DFT results

PET-OMAD-S (machine-learned potential) predicts that Ge2TaTi2 (100) (P4/mbm) (thickness t = 13.5 Å) has a surface energy of 2.39 J/m2.
DFT-PBEsol predicts that MgMnPd6 (I4mm) has a density of states within about 0.4 eV of the Fermi level of 0.851 states/eV per atom, a spin polarisation near the Fermi level of 8.04 % and a largest spin moment on one atom of 3.929 μB.
PBEsol+SOC gives CoPd3 (110) (P4/mmm) (thickness t = 7.6 Å) (remark: doubtful: it includes the strain energy of another functional's geometry) a surface energy of 2.04 J/m2.
HISS gives Co2MnSe6 (C2/m) (remark: doubtful: the cells may be in different spin or electronic states, so their differences needn't come from the stated change) a spin polarisation near the Fermi level of 14.14 %.
DFT (LDA) predicts that Al6Cu2Ru (10-11) (P-3m1) (thickness t = 9.9 Å) has a work function of 4.27 eV.
DFT (LDA) gives a Zn dopant on an Ag site in AgCuSi2Sr (I-4m2) (site fraction 1/5) (remark: doubtful: it includes the strain energy of another functional's geometry) a substitution energy of -0.15 eV.
DFT-r2SCAN gives Sc2VO5 (I-4) a calculated widest gap near the Fermi level of 1.827 eV and a calculated gap between filled and empty levels of 0.121 eV.
BEEF-vdW gives Al substituting for Ga in Ti5IrGa2 (I4/mmm) (25% Al) a density of states within about 0.4 eV of the Fermi level of 0.877 states/eV per atom.
HSE06+D3 predicts that a nanosheet of HS2Ta (R3m) (1 monolayer) has an ionization potential of 7.17 eV.
DFT-HSE06 gives a neutral native C interstitial in C2OSc8 (C2/m) (simulation box of 33 atoms) a density of states within about 0.4 eV of the Fermi level of 0.660 states/eV per atom.
DFT-r2SCAN predicts that a neutral Cr-on-Ti antisite in Cr2TiHf2N5 (R-3m) (40-atom cell, from the pure elements) has a formation energy of 2.64 eV.
PET-OMAD-S (machine-learned potential) gives AgIn3La2 (11-20) (P3m1) (thickness t = 9.8 Å) a surface energy of 0.87 J/m2.
DFT-PBEsol predicts that a Cl dopant on a F site (site 2 of 3) in AuF6Sb (P-1) (site fraction 1/24) has a mean distance from the doped site to its 2 nearest neighbours of 2.331 Å and a change in volume per atom of 2.259 %.
PBEsol+D3(BJ) predicts that Mg4In4Sn (I4/mmm) has a density of states within about 0.2 eV of the Fermi level of 0.445 states/eV per atom.
SCAN+rVV10 gives Al2AsIn3N4 (R3m) a density of states within about 0.2 eV of the Fermi level of 0.055 states/eV per atom.
HSEsol gives the (010) surface of Ge2Sb2SeTe4 (Cm) (8.9 Å film) a calculated smallest direct gap of 0.525 eV. In experiments on Ge2Sb2SeTe4 (alloy, R-3m), the band gap is 0.59 eV (film, FTIR reflectance and ellipsometry).
DFT-PBEsol gives the (110) surface of MgFeIr2 (Fm-3m) (8.5 Å film) a density of states within about 0.2 eV of the Fermi level of 0.956 states/eV per atom, a spin polarisation near the Fermi level of 14.67 %, a largest spin moment on one atom of 2.821 μB, a magnetocrystalline anisotropy (positive for an easy axis) of 1.238 meV/atom, a magnetocrystalline anisotropy per area of the film (positive for an easy axis) of 12.34 mJ/m² and an orbital moment of the most magnetic element of 0.134 μB.
DFT-HSE06 gives CoNi2W (100) (I4/mmm) (thickness t = 5.2 Å) (remark: doubtful: it includes the strain energy of another functional's geometry) a surface energy of 2.07 J/m2.
DFT-HSE06 predicts that Cu2InRh (I-4m2) has a density of states within about 0.2 eV of the Fermi level of 0.255 states/eV per atom and a mean Fermi velocity of 9.999 10⁵ m/s.
BLYP predicts that a Zr dopant on a Mo site (site 1 of 2) in MoN (P6_3/mmc) (site fraction 1/36) has a density of states within about 0.4 eV of the Fermi level of 0.427 states/eV per atom.
DFT-HSE06 gives a N dopant on an O site (site 1 of 2) in K2O4Zn3 (C2/c) (site fraction 1/16) (remark: doubtful) a calculated widest gap near the Fermi level of 1.961 eV.
DFT-PBEsol predicts that CGaZr2 (R3m) has a lowest optical phonon at the zone centre (negative if imaginary) of 104.6 cm⁻¹.
HSE12+SOC gives La2N2Pt (110) (I4/mmm) (thickness t = 10.5 Å) (remark: doubtful: it includes the strain energy of another functional's geometry) a surface energy of 0.77 J/m2.
DFT-r2SCAN gives BrHK2S (010) (P2_1/m) (thickness t = 14.4 Å) a surface energy of 0.25 J/m2.
HSE06+D3(BJ) predicts that the neutral Ga vacancy (site 2 of 7) in ordered In0.125Ga0.875Te0.125Se0.875 (P3m1) (simulation box of 48 atoms) (remark: doubtful: a missing or small moment may come from starting with too little spin, or none) has a net spin moment of the cell of 0.000 μB and a largest spin moment on one atom of 0.000 μB.
DFT-r2SCAN gives ordered FrAg2CuTe1.5S0.5 (Cm) a hole mass (harmonic mean over directions) of 0.610 m_e and an energy of mixing from FrAg2CuTe2 and FrAg2CuS2 in the C2/m structure of 4.911 meV/atom.
DFT-PBEsol predicts that half-Heusler PtScSn (110) (thickness t = 6.7 Å) has a surface energy of 1.42 J/m2.
r²SCAN+SOC gives AlPt5 (100) (C2/m) (thickness t = 22.9 Å) a density of states within about 0.2 eV of the Fermi level of 0.734 states/eV per atom.
OFR2 gives Au2Co4Mn2N (I4/mmm) a density of states within about 0.4 eV of the Fermi level of 0.673 states/eV per atom, a spin polarisation near the Fermi level of -12.13 % and a largest spin moment on one atom of 3.077 μB.
DFT (LDA) predicts that In3NSb2 (100) (I-4m2) (thickness t = 8.4 Å) has a density of states within about 0.2 eV of the Fermi level of 0.191 states/eV per atom.
DFT-r2SCAN gives Hf8Al4CN3 (P-3m1) a lattice constant a of 3.198 Å and a lattice constant c of 28.49 Å.
WC predicts that MoNb2 (100) (I4/mmm) (thickness t = 8.0 Å) (remark: doubtful: it includes the strain energy of another functional's geometry) has a surface energy of 3.03 J/m2.